DFT (PBEsol) predicts that Cs2AgAuCl6 [Fm-3m] has a cell length a of 10.16 angstrom, a density ρ of 4.966 g cm⁻³ and a mean nearest-neighbour distance of 2.736 angstrom. As measured, it has a = 10.45 Å (diffraction).